DFT results

Task: estimate the MACE-MPA-0 (machine-learned potential) result for IrCo2Pd2 (space group P4/n) (remark: without LO-TO splitting).
Answer: highest Γ-point phonon frequency 208 1/cm

Q: What does HSE06 hybrid DFT give for Ba2TaO4 (space group I4/mmm) (remark: without LO-TO splitting)?
A: The highest Γ-point phonon frequency is 555 1/cm.

Task: estimate the SOGGA result for MgLi2SnS4 (space group P-42m) (remark: without LO-TO splitting).
Answer: highest Γ-point phonon frequency 401 1/cm

Task: estimate the PET-OMat-S (machine-learned potential) result for MoPd3 (space group P63/mmc) (remark: without LO-TO splitting).
Answer: highest Γ-point phonon frequency 214 1/cm

Q: What does DFT (PBEsol) give for NbWAl6 (space group Cmmm) (remark: without LO-TO splitting)?
A: The highest Γ-point phonon frequency is 406 1/cm.

Task: estimate the SevenNet-l3i5 (machine-learned potential) result for CoPt3Ni4 (space group P4/mmm) (remark: without LO-TO splitting).
Answer: highest Γ-point phonon frequency 276 1/cm

Task: estimate the MACE-MPA-0 (machine-learned potential) result for HfMn3Mg8 (space group P3m1) (remark: without LO-TO splitting).
Answer: highest Γ-point phonon frequency 386 1/cm

Q: What does r2SCAN meta-GGA give for CuFe2Se4 (space group C2/m) (remark: doubtful; without LO-TO splitting)?
A: The highest Γ-point phonon frequency is 246 1/cm.

Q: What does r2SCAN+D3(BJ) give for C2H4O2SSe (space group Pc) (at 3 GPa) (remark: without LO-TO splitting)?
A: The highest Γ-point phonon frequency is 3228 1/cm.

Q: What does PET-MAD-S 1.6 (machine-learned potential) give for IrGa2 (space group Fm-3m) (remark: without LO-TO splitting)?
A: The highest Γ-point phonon frequency is 187 1/cm.

Task: estimate the PET-OMat-S (machine-learned potential) result for Mo6PtNi2 (space group P-3m1) (remark: without LO-TO splitting).
Answer: highest Γ-point phonon frequency 242 1/cm

Q: What does MACE-MPA-0 (machine-learned potential) give for AuRhGeS4 (space group Imma) (remark: without LO-TO splitting)?
A: The highest Γ-point phonon frequency is 366 1/cm.

Q: What does SevenNet-0 (machine-learned potential) give for K2TlAs (space group Amm2) (remark: without LO-TO splitting)?
A: The highest Γ-point phonon frequency is 129 1/cm.

Q: What does DFT (PBEsol) give for Mn3FeAl4 (space group P4/mmm) (remark: without LO-TO splitting)?
A: The highest Γ-point phonon frequency is 365 1/cm.

Q: What does rVV10 give for monoclinic CBr4 (space group C2/c) (at 2 GPa) (remark: without LO-TO splitting)?
A: The highest Γ-point phonon frequency is 611 1/cm.

Task: estimate the r2SCAN+D3(BJ) result for C6H6BrN (space group P21/m) (remark: without LO-TO splitting).
Answer: highest Γ-point phonon frequency 3212 1/cm

Task: estimate the PET-OMat-S (machine-learned potential) result for Au5Zn (space group P-62m) (remark: without LO-TO splitting).
Answer: highest Γ-point phonon frequency 141 1/cm

Task: estimate the DFT (PBEsol) result for NpSbS (space group P4/nmm) (remark: without LO-TO splitting).
Answer: highest Γ-point phonon frequency 276 1/cm

Task: estimate the MACE-MPA-0 (machine-learned potential) result for HfRu5Si4 (space group P4/mmm) (remark: without LO-TO splitting).
Answer: highest Γ-point phonon frequency 406 1/cm

Q: What does PET-OMat-S (machine-learned potential) give for In2Al2N3Sb (space group R3m) (remark: without LO-TO splitting)?
A: The highest Γ-point phonon frequency is 710 1/cm.

Task: estimate the SevenNet-0 (machine-learned potential) result for CuMn2InTe4 (space group I-42m) (remark: without LO-TO splitting).
Answer: highest Γ-point phonon frequency 170 1/cm

Task: estimate the DFT (PBEsol) result for Al2AsSb (space group R3m) (remark: without LO-TO splitting).
Answer: highest Γ-point phonon frequency 362 1/cm

Q: What does DFT (PBEsol) give for AuCu3 (space group P4/nmm) (remark: without LO-TO splitting)?
A: The highest Γ-point phonon frequency is 245 1/cm.

Q: What does DFT (PBEsol) give for gamma-Li3PO4 (+2% biaxial strain in the (010) plane) (remark: without LO-TO splitting)?
A: The highest Γ-point phonon frequency is 1114 1/cm.
In experiments on unstrained Li3PO4 (Pnma), the highest zone-centre phonon is 1153 cm⁻¹ (powder, infrared absorption).